DFT results

## δ-NbN, constrained to the ZrN lattice
GGA-PBEsol results
bulk modulus B0: 194 GPa
expt.: unstrained NbN (Fm-3m): bulk modulus = 292 GPa (single crystal, from measured single-crystal elastic constants)

## HfMo2SnO8 [P-4m2]
MACE-MPA-0 (machine-learned potential) results
bulk modulus B0: 210 GPa